{"compound": "delta′-NbN", "method": "HSE12", "lowest zone-centre optic mode frequency (negative when imaginary) [cm^-1]": 183.0}
{"compound": "L12 TiIr3", "space_group": "Pm-3m", "experimental value": "volume 14.21 Å³/atom (diffraction)", "method": "PET-OMAD-S (machine-learned potential)", "V/N [Å³ per atom]": 14.1}
{"compound": "MgZn3Te4", "space_group": "R3m", "experimental value": "MgZn3Te4 (alloy, F-43m): band gap 2.4 eV (UV-vis-NIR transmittance)", "method": "HSE06", "calculated minimum vertical band gap [eV]": 2.228}
{"compound": "FeNbF6 (iron niobium fluoride)", "space_group": "#225", "system": "biaxially strained by -0.5% in the (001) plane", "method": "LDA", "average DOS within approximately ±0.2 eV of the Fermi level [states/eV per atom]": 0.534, "spin polarisation of the electronic states near the Fermi level [%]": -99.99, "maximum local spin moment [μ_B]": 3.528, "strain energy [meV atom⁻¹]": 0.586, "mean in-plane stress (negative in compression) [GPa]": -1.294}
{"compound": "PoTe3Cl4", "space_group": "#8", "method": "HSE06+D3(BJ)", "calculated band gap [eV]": 1.29}
{"compound": "intermetallic Ti4Mn", "space_group": "#87", "system": "with the lattice vectors of Ti4Mo", "method": "r2SCAN", "lowest zone-centre optic mode frequency (negative when imaginary) [cm^-1]": 45.26}
{"compound": "Ag2CdGeSeTe3", "space_group": "#8", "system": "ε_[100] = +2%, uniaxial", "method": "r2SCAN", "calculated minimum vertical band gap [eV]": 0.166}
{"compound": "LiNbO3-type ZnSnO3", "space_group": "#161", "method": "RPA@r2SCAN", "ΔHf [eV per atom]": -1.83}